First-principles data

Within HSEsol+SOC, MoRu3 (space group P63/mmc) is found to have a density of states within about 0.2 eV of the Fermi energy of 0.728 states/eV per atom.

BeCu2SiS4 (space group I-42m) (+3% biaxial strain in the (100) plane) was studied in DFT (r2SCAN), where its lowest optical phonon frequency at Γ (imaginary shown as negative) equals 102.8 1/cm, its relative permittivity ε_r (electronic contribution, averaged over directions) equals 6.580 and its zero-frequency electronic refractive index (directional average) equals 2.565.

Within DFT (PBEsol), Hf4N (space group Pm-3m) (-0.75% uniaxial strain along [001]) (remark: without LO-TO splitting) is found to have a highest optical phonon frequency at Γ of 528 1/cm.

Hf2Rh2AsP (space group P-4m2) was studied in optB88-vdW, where its calculated smallest direct gap equals 0.454 eV.

Within PET-MAD-S 1.6+D3(BJ) (machine-learned potential), hafnium(IV) nitride (space group Pnma) is found to have a lowest optical phonon frequency at Γ (imaginary shown as negative) of 47.69 1/cm.

Within HISS+SOC, AgHg2InSeS3 (space group Cm) is found to have a hole effective mass (harmonic mean over directions) of 0.346 m0 and a mixing energy relative to AgHg2InS4 and AgHg2InSe4 in the Cm structure of 4.669 meV per atom.

Os6AlSi (space group P4/mmm) (on the lattice of Ni6AlSi) was studied in hybrid DFT (HSE06), where its calculated VBM–CBM gap equals 0.00 eV.

dinickel silicide (space group P-62m) was studied in DFT-LDA, where its density of states within about 0.2 eV of the Fermi energy equals 0.388 states/eV per atom.

Cu3AgCl4 (space group I-42m) (+0.8% biaxial strain in the (001) plane) was studied in MACE-MPA-0+D3(BJ) (machine-learned potential), where its strain energy E_s equals 0.133 meV per atom and its ⟨σ_∥⟩ (tension positive) equals 0.130 GPa.

Within GAM, Cd3Sn3BiAs2Sb3 (space group Cm) is found to have a formation energy per atom of 0.00 eV atom⁻¹.

Within PET-MAD-S 1.6 (machine-learned potential), Zr3Cu2AuAl3 (space group P-62m) is found to have an isotropic shear modulus μ (Hill approximation) of 63.45 GPa, an aggregate Young's modulus Y (VRH) of 163.1 GPa, an elastic stiffness coefficient c11 of 197.5 GPa, an elastic stiffness coefficient c12 of 84.63 GPa, an elastic stiffness coefficient c13 of 97.55 GPa and an elastic stiffness coefficient c33 of 184.2 GPa.

When GaIn3As4 (alloy, F-43m) is measured, the band gap is 0.57 eV (13 K, photoluminescence). GaIn3As4 (space group P-3m1) was studied in HSE12s, where its calculated VBM–CBM gap equals 0.00 eV.

Within SOGGA, Hg2GeSiAs4 (space group I-4) (-1% uniaxial strain along [001]) is found to have a V/N of 24.2 Å^3/atom.

β-NiMn was studied in rSCAN, where its net spin moment equals 2.40 μ_B/atom.

Within DFT (PBEsol), ScNi4Al (space group Cmmm) is found to have a B_0 of 165 GPa.

ZrVBr6 (space group P-31m) was studied in optPBE-vdW, where its V/N equals 31.4 Å^3/atom.

Within DFT (PBEsol), Pd4AuIn (space group C2/m) (at 9 GPa) is found to have a lowest optical phonon frequency at Γ (imaginary shown as negative) of 109.1 1/cm.

Within DFT (r2SCAN), Sn5STe4 (space group C2/m) (remark: without LO-TO splitting) is found to have a highest optical phonon frequency at Γ of 145 1/cm.

LiFeHf2O6 (space group R3) (on the lattice of LiFeTi2O6) was studied in DFT (r2SCAN), where its largest local spin magnetic moment μ_spin equals 4.006 μB.

RaSrSTe (space group R3m) was studied in optPBE-vdW, where its formation energy per atom equals -1.99 eV atom⁻¹.

Within TM, Ti4TaWAl6 (space group C2/m) is found to have a density of states within about 0.4 eV of the Fermi energy of 0.664 states/eV per atom.

Ti2TaMo3 (space group P3m1) was studied in DFT (PBEsol), where its resistivity ρ at 300 K equals 23.7 μΩ cm.

Within HLE16, Sn2TiS5Se (space group Cm) (remark: doubtful) is found to have a relative permittivity ε_r (electronic contribution, averaged over directions) of 9.747 and a zero-frequency electronic refractive index (directional average) of 3.122.

Within PET-MAD-S 1.6 (machine-learned potential), low-cristobalite aluminium phosphate (space group C2221) is found to have a relative energy E_rel (reference: Cmcm structure) of -45.02 meV per atom.